| compound | space group | functional | calculated band gap E$_{g}$ [eV] | experimental value |
|---|---|---|---|---|
| Na$_{4}$CdO$_{3}$ | #44 | HSE06 | 2.60 | - |
| LaAcO$_{2}$Te | #65 | DD-r2SCANH with spin-orbit coupling | 3.20 | - |
| caesium nitrate (CsNO$_{3}$) | #59 | DD-r2SCANH with spin-orbit coupling | 8.02 | - |
| cesium tetrafluoridobromate(III) (CsBrF$_{4}$) | #140 | HSE06 | 5.43 | - |
| SrY$_{2}$Te$_{4}$ | #10 | DD-r2SCANH with spin-orbit coupling | 1.44 | - |
| CsKV2S6 | P1 | HSE06 | 1.65 | - |
| TaPt$_{2}$ | #71 | r2SCAN | 0.00 | - |
| K$_{2}$SnSiH$_{6}$ | #6 | G0W0 with spin-orbit coupling | 3.54 | - |
| Rb3GaTe3 | P63/m | r2SCAN | 2.30 | - |
| LiIrZnAl | #216 | PBE | 0.00 | - |
| defect chalcopyrite ZnGa2S4 | I-4 | HSE06 | 3.54 | - |
| rock-salt manganous oxide | - | HSE06 | 2.97 | band gap = 4.1 eV (powder, O K-edge x-ray emission and absorption) |